DFT results

r2SCAN+rVV10+SOC run on orthorhombic Pb₂Sn₂SeS₃ (Cmmm), under uniaxial strain of +0.5% in the [001] direction finished: volume per atom = 25.8 Å3/atom
r2SCAN+D3(BJ)-ATM run on monoclinic RbCuAg₂Se₂ (C2/m) finished: wavenumber of the lowest-lying optical phonon at the Brillouin zone centre (negative if imaginary) = 44.64 cm-1, direction-averaged optical dielectric constant = 5.127, long-wavelength refractive index n_∞ averaged over polarisation directions = 2.264
PET-MAD-S 1.6 (machine-learned potential) run on Ti5Al (Cmmm), +1.6% biaxial strain in the (001) plane finished: E_strain = 3.330 meV per atom, half-trace of the in-plane stress tensor (compression negative) = 1.807 GPa
PBEsol+DMFT run on rhombohedral Y₃Ni₃Cd₂N₂ (R3̄m) finished: maximum PM-phase persistent d-shell moment = 0.087 μB, largest instantaneous d-electron local moment = 1.006 μB, mass enhancement factor = 1.243
AM05 run on monoclinic Sr₂Ni₄Mg₃Zn₃ (P2/m) finished: formation enthalpy = -0.11 eV per atom
r2SCAN+D3(BJ) run on TiTe2 (P63/mmc) finished: volume per atom = 27.8 Å3/atom; vs lab value: TiTe2 (P-3m1): volume 26.76 Å³/atom (diffraction)
HSE run on cubic YbPd₂ (Fd3̄m) finished: volume per atom = 18.4 Å3/atom
r²SCAN run on monoclinic FeSbTe (P2₁/c), under uniaxial strain of +0.75% in the [100] direction finished: volume per atom = 20.4 Å3/atom
MACE-MPA-0 (machine-learned potential) run on Ti3VFe4 (P4/mmm) finished: bulk modulus K = 172 GPa
GGA-PBE run on orthorhombic TaNiB₂ (Pnma) finished: magnetization M = 0.00 Bohr magnetons per atom
HSE run on HgSe (P3221), +1.6% uniaxial strain along [1-100] (remark: doubtful: two programs disagree under PBEsol) finished: electron effective mass = 0.52 m_e; vs lab value: unstrained HgSe (zinc blende, F-43m): electron mass 0.03 m_e
r2SCAN+SOC run on tetragonal ZrIrAs (P4/nmm) finished: volume per atom = 20.0 Å3/atom
r²SCAN run on Cu4Cd2SiGeS8 (Amm2) finished: directional harmonic mean hole mass ⟨1/m_h*⟩⁻¹ = 0.517 m_e
SevenNet-0 (machine-learned potential) run on hexagonal Gd₃Pt₂In₃ (P6̄2m) (remark: without LO-TO splitting) finished: maximum zone-center phonon frequency (no LO-TO splitting) = 131 cm-1
r²SCAN run on cubic La₃Pt₃Bi₄ (I4̄3d), biaxial ε_∥ = +1%, (001) plane finished: volumetric mass density = 11.31 g/cc, avg. NN distance r_NN = 2.940 Å, shortest Bi–neighbor distance in the first coordination shell = 2.858 Å, maximum distance from Bi to its first-shell neighbors = 2.879 Å, lattice strain perpendicular to the (001) planes = -1.119 %
PET-OMat-S (machine-learned potential) run on hexagonal YZn₂Ga₆ (P6/mmm) finished: wavenumber of the lowest-lying optical phonon at the Brillouin zone centre (negative if imaginary) = -36.06 cm-1